We ran r2SCAN+rVV10 on Ba4AuSb2 (R-3m) and found that its cell volume per atom is 39.6 Å^3/atom.

We ran r2SCAN on K₂ZnSnF₆ (R-3) and found that its cell volume per atom is 16.0 Å^3/atom.

When C₅H₈N₄O₄ (Cc) is calculated with r2SCAN+rVV10, the cell volume per atom is 8.9 Å^3/atom. Experimentally, C5H8N4O4 (Cc) has a volume of 9.56 Å³/atom (293 K, diffraction).

When FrBCl4 (Pmn21) is calculated with r2SCAN+rVV10, the cell volume per atom is 30.9 Å^3/atom.

When Ta₃VSe₆ (P6₃22) is calculated with r2SCAN, the cell volume per atom is 20.2 Å^3/atom.

When Hf₂PdN (Cmcm) is calculated with r2SCAN, the cell volume per atom is 14.9 Å^3/atom.

When NpSnBr5 (P21/m) is calculated with r2SCAN+rVV10, the cell volume per atom is 32.4 Å^3/atom.

We ran r2SCAN on SrNi₄As₂ (Cmmm) and found that its cell volume per atom is 16.1 Å^3/atom.

When Na2HPO4 (P21) is calculated with r2SCAN, the cell volume per atom is 11.3 Å^3/atom.

When Ca₂₀Ge₉Si₃O₄₄ (P1) is calculated with r2SCAN, the cell volume per atom is 13.4 Å^3/atom.

When C₆H₁₃N₁₅O₅ (P-1) is calculated with r2SCAN+rVV10, the cell volume per atom is 8.8 Å^3/atom. Experimentally, it has a volume of 9.20 Å³/atom (140 K, diffraction).

When LaNi₂SnGe (P4/nmm) is calculated with r2SCAN, the cell volume per atom is 18.6 Å^3/atom.